Calculated properties

[DFT-PBE] TiO₂ [No. 62], (001) face, 18.1 Å thick layer: ionization potential = 6.59 eV; vs measured: TiO2 (P42/mnm): ionisation energy = 7.57 eV (single crystal, (001) face, UPS work function plus XPS valence-band edge)
[hybrid DFT (HSE06)] ordered Mg₀.₅Cd₀.₅Te [No. 160], (112̄0) face, 4.6 Å thick layer: ionization potential = 6.15 eV
[DFT (LDA)] ordered Hf₀.₇₅Zr₀.₂₅SSe [No. 6], 2D sheet, 1-layer-thick film: ionization potential = 5.97 eV
[optB86b-vdW] orthorhombic GeS, 2D sheet, 3 layers thick: ionization potential = 5.14 eV; vs measured: GeS (orthorhombic layered, Pnma): ionisation energy = 5.74 eV (XPS)
[PBE+D3] Cd5STe4 [R3m], (11-20) surface, 9.2 Å film: ionization potential = 5.42 eV
[hybrid DFT (HSE06)] Al₃AsSb₂ [No. 44], (010) face, 19.1 Å thick layer: ionization potential = 5.34 eV
[r2SCAN+D3(BJ)] chalcopyrite CuInS₂ [No. 122], (110) face, 7.9 Å thick layer: ionization potential = 5.23 eV; vs measured: CuInS2 (I-42d): ionisation energy = 5.05 eV
[DFT-PBEsol] ordered Si₀.₅Ge₀.₂₅Sn₀.₂₅ [No. 160], (112̄0) face, H-passivated thin film, t = 4.1 Å: ionization potential = 4.98 eV
[HSEsol] WS₂, 2D sheet: ionization potential = 6.22 eV
[DFT-PBE] Bi₃SbS₆, 2D sheet (remark: doubtful): ionization potential = 5.48 eV
[HSE06@PBE] cubic K3Sb [Fm-3m], (110) surface, 8.9 Å film: ionization potential = 3.12 eV; vs measured: K3Sb (phase not stated): ionisation energy = 2.6 eV (film, photoelectric threshold energy, photoemission threshold)
[HSE06@PBE] ordered Sn₀.₅Si₀.₅O₂ [No. 65], (010) face, 9.8 Å thick layer: ionization potential = 8.35 eV
[HSE06@PBE] bromellite (BeO), (101̄0) face, 9.3 Å thick layer: ionization potential = 8.41 eV
[r2SCAN+rVV10] ordered Hf₀.₈Zr₀.₂S₂ [No. 12], 2D sheet, 2 layers thick: ionization potential = 6.67 eV
[PBE0@PBE] ZrO₂ [No. 62], (010) face, 5.1 Å thick layer: ionization potential = 7.31 eV
[DFT-PBEsol] Na₃HF₂ [No. 12], (001) face, 19.0 Å thick layer: ionization potential = 4.58 eV
[optB88-vdW] WMoS2Se2 [Cm], sheet, 3 layers (remark: doubtful): ionization potential = 3.83 eV
[PBE0@PBE] zinc-blende SiGe [F-43m], (110) surface, 7.8 Å film, hydrogen-capped: ionization potential = 5.24 eV
[r2SCAN+D3(BJ)] Bi6TeS5Se3, sheet (remark: doubtful): ionization potential = 6.29 eV
[HSE06@PBE] CsBiF₆ [No. 148], (112̄0) face, 8.2 Å thick layer: ionization potential = 11.50 eV
[DFT-PBEsol] alpha-cristobalite SiO2 [P41212], (001) surface, 7.0 Å film: ionization potential = 8.08 eV; vs measured: SiO2 (amorphous): ionisation energy = 9.4 eV
[PBEsol+D3(BJ)] ε-In₂S₃, (0001) face, 11.9 Å thick layer: ionization potential = 6.72 eV
[PBE+D3(BJ)] mohite (Cu₂SnS₃), (010) face, 17.1 Å thick layer: ionization potential = 4.95 eV; vs measured: Cu2SnS3 (Cc): ionisation energy = 5.18 eV (powder, photoemission yield spectroscopy)
[PBE+D3(BJ)] In2GaSe2S [Cm], sheet, 2 layers: ionization potential = 5.74 eV
[DFT (LDA)] wurtzite ZnO [No. 186], (101̄0) face, 5.6 Å thick layer: ionization potential = 6.28 eV; vs measured: ionisation energy = 7.82 eV ((10-10) face)
[DFT (LDA)] SrPbCl₄, (112̄0) slab, film thickness ~8 Å, {110}-oriented with respect to the parent cubic axes, Ge in place of the outermost Pb: ionization potential = 6.44 eV
[DFT-PBE] LaB₆ [No. 221], (111) face, 4.8 Å thick layer: ionization potential = 4.15 eV
[HSEsol] tetradymite-type Bi2Te2Se [R-3m], sheet, 1 layer: ionization potential = 5.89 eV
[HSE06@PBE] ordered WS₀.₅Se₁.₅ [No. 10], 2D sheet, 2 layers thick: ionization potential = 5.42 eV
[SCAN] ordered MgS₀.₅Se₀.₅ [No. 156], (112̄0) face, 10.3 Å thick layer: ionization potential = 6.54 eV
[DFT-PBEsol] GaAs, (110) film, about 10 Å thick, with Sb for the outermost As: ionization potential = 4.45 eV
[DFT (LDA)] zinc-blende CdO, (110) face, 10.6 Å thick layer: ionization potential = 6.06 eV